At the SevenNet-0 (machine-learned potential) level, orthorhombic Hf5ZrSn2Ge (space group Amm2) shows a volume of 21.6 Å^3/atom.
At the r²SCAN level, a neutral As-on-In antisite (next to 3 As and 1 Sb) in tetragonal In8As7Sb (space group P-4m2) (32 atoms/cell) shows an average nearest-neighbor outward relaxation at the defect site of -0.022 angstrom and a maximum host-atom displacement of 0.145 angstrom.
According to LDA, ilmenite-type ZnSnO3(11-20) surface (space group R-3) (10.6 Å thick film) has a valence band maximum below the vacuum level of 7.35 eV.
According to PBEsol+DMFT, a neutral Si vacancy in Sr2MnSi2O7 (space group P-421m) (48-atom cell) has a long-time d-shell moment in the paramagnet (maximum over sites) of 3.888 μ_B and a maximum short-time (τ = 0) d-shell moment of 3.972 μ_B.
At the GGA-PBEsol level, the neutral Te vacancy (4-fold site) in rhombohedral BaMo6Te8 (space group R-3) (30 atoms/cell) (remark: doubtful: the average over energy may be far from the value at the Fermi level itself, and can even change the other way) shows a density of states within about 0.4 eV of the Fermi energy of 0.357 states/eV per atom.
At the PET-OMat-S (machine-learned potential) level, the neutral Se vacancy in hexagonal YTlSeTe (space group P-6m2) (32-atom supercell, referenced to the pure elements) shows a formation enthalpy of 3.92 eV.
According to HSE, tetragonal MnPt2Al(110) surface (space group P4/mmm) (8.0 Å thick film) (remark: not the ground state) has a net magnetic moment μ of 1.14 μB/atom.
At the MEAM (force field) level, orthorhombic Co2Pt(100) surface (space group Pnma) (10.3 Å thick film) shows a surface energy per unit area of 2.25 J m⁻².
At the vdW-DF-C09 level, tetragonal YRh3P(100) surface (space group I4mm) (3.9 Å thick film) shows a work function φ of 4.02 eV.
At the r²SCAN level, a slab cut parallel to the (010) plane of Cs4PtO4 (approximately 13 Å thick, indexed in the unit cell of the ordered structure) shows a work function φ of 3.35 eV.
At the r²SCAN level, Sn substituting for Sc in SrSc2O4 (space group Fd-3m) (1 in 8) shows a substitution energy E_sub of 6.75 eV.
According to GGA-PBEsol, orthorhombic CaIrO3 (space group Cmcm) has a net magnetic moment μ of 0.08 μB/atom. As measured, CaIrO3 (Cmcm) has a saturation moment per atom of 0.008 μB (polycrystal, 5 K, SQUID magnetometry).